Computed values

With r²SCAN, we obtain for MgZn2O3 (Cmc21) (Cmc21 order with 33% unlike pairs) a calculated minimum direct band gap of 1.816 eV. Experimentally, MgZn2O3 (alloy, P63mc) has a band gap of 3.99 eV (film, optical transmission).

Calculations on trigonal CdZnS2 (P3m1, trigonal) (uniaxial [0001] strain of +2%, laterally clamped) with GGA-PBE yield a calculated band gap of 1.2 eV.